Within GGA-PBE, cubic Hf1 Mo2 (Fd-3m, #227) is found to have an average volume per atom of 18 Å³/atom. In experiments on it, the volume is 17.93 Å³/atom (diffraction).

tetragonal Mg2 Se4 Sn1 (I-4, #82) was studied in HSE06+D3, where its computed smallest direct gap equals 2.43 eV, its ρ equals 4.36 g cm⁻³ and its E_compound − E_competing phases equals 96 meV atom⁻¹.

trigonal Ac1 Ga1 Ge1 (P3m1, #156) was studied in r²SCAN, where its average volume per atom equals 26 Å³/atom.

Within r²SCAN, NaLiSc2O4 (R-3m) is found to have a formation energy per atom of -3.2 eV atom⁻¹.

tetragonal Cs1 Pb4 Rh1 (I4/mcm, #140) was studied in GGA-PBE, where its ρ equals 8.25 g cm⁻³, its cohesive energy equals 3.19 eV atom⁻¹ and its electronic density of states at the Fermi level N(E_F) equals 0.26 per eV per atom.

Si: silicon with 1 B and 2 Sb added, and 2 Si removed, structure fb6786 was studied in PBEsol, where its energy relative to the initial configuration equals -0.09 eV.

A Te atom occupying an I lattice site in cubic copper(I) iodide (F-43m, #216) was studied in the study of a defect (r²SCAN+rVV10, against HSE06's band edges), where its E_f(defect) at E_F = (E_V + E_C)/2 for the most favorable chemical potentials equals -0.12 eV.

rhombohedral B2 O6 Sc1 Sm1 (R-3, #148) was studied in HSE (remark: 4f levels left out), where its computed smallest direct gap equals 6.56 eV.

Within GGA-PBE, the NaCl-type cerium nitride(100) surface is found to have an E_vac − E_F of 1.8 eV.

tetragonal H2 Pd2 Zn1 (I4/mmm, #139) was studied in GGA-PBE, where its average volume per atom equals 10 Å³/atom.

Within r²SCAN+rVV10, β-copper(I) tetraiodomercurate(II) is found to have a net spin moment of 0.0 μ_B/atom.

tetragonal Ag6 Po4 Tl1 (I4/mmm, #139) was studied in r²SCAN, where its average volume per atom equals 28 Å³/atom.

Within r²SCAN, Er2Rh3Ge (R-3m) is found to have a formation energy per atom of -1.0 eV atom⁻¹.

Within r²SCAN, hexagonal I1 Ru2 Y2 (P-6m2, #187) (remark: the magnetic order is undecided) is found to have a maximum local moment m_max of 0.52 Bohr magnetons, a magnetisation μ_0M of 0.10 T, an absolute DOS spin polarization at E_F of 14 % and an energy of the lowest non-ferromagnetic order relative to the ferromagnetic state of 1.1 meV per magnetic atom.

the AlB2-type uranium diboride(10-11) surface was studied in GGA-PBE, where its surface energy equals 2.6 J/m².

cubic Rh1 Te1 Y1 (F-43m, #216) was studied in r²SCAN+rVV10, where its net spin moment equals 0.0 μ_B/atom.

GaN, doped with 10^16.5 cm⁻³ Mg, grown at 1150 °C with anion share 0.8 and 10^−1 bar of hydrogen, annealed at 800 °C was studied in r²SCAN (remark: hydrogen from H2 or its compound with the anion, whichever gives it the lower chemical potential), where its Fermi level position at 300 K equals 0.230 eV.

CsCl-type MnZn was studied in r²SCAN, where its ρ equals 7.09 g cm⁻³, its cohesive energy equals 2.46 eV atom⁻¹ and its electronic density of states at the Fermi level N(E_F) equals 0.38 per eV per atom.

Within DD-r²SCANH with spin-orbit coupling, monoclinic niobium oxide dichloride (C2, #5) is found to have a computed bandgap of 2.5 eV.

the rhombohedral Ag2 C3 Ta2 Ti3(0001) surface (R3m, #160) was studied in RPBE, where its DFT (RPBE) adsorption energy for H* equals 0.44 eV, its adsorption energy of CH3 calculated with the RPBE functional equals 1.44 eV and its E_ads(H) − E_ads(CH3) (RPBE) equals -1.00 eV.

hexagonal La1 Li1 P1 (P63/mmc, #194) was studied in BEEF-vdW, where its average volume per atom equals 21 Å³/atom.

delafossite YCuO2 (R-3m, #166) (gap: HSE06, wavelength: 589, thickness: 500) was studied in r²SCAN with independent particles and HSE06's gap, where absorption reaches 1 per μm (remark: by direct transitions alone, 0.10 eV above the indirect gap), where its photon energy at which the absorption coefficient reaches 1 μm⁻¹ equals 4.02 eV.

Within PET-MAD, on a structure that it relaxed and DFT didn't, the tetragonal In1 Rh2 Th2(201) surface (P4/mbm, #127) is found to have a MLIP adsorption energy E_ads of N at the MLIP-relaxed geometry of -1.46 eV.

Within the learned potential PET-MAD (on structures that it relaxed and DFT didn't), orthorhombic Ba1 Be2 O7 Si2 (Pmn21, #31) (ion: Li, by: interstitial) is found to have a ML-potential diffusion barrier for interstitial Li of 0.81 eV and a ML-potential 3D percolation barrier for interstitial Li migration of 0.97 eV.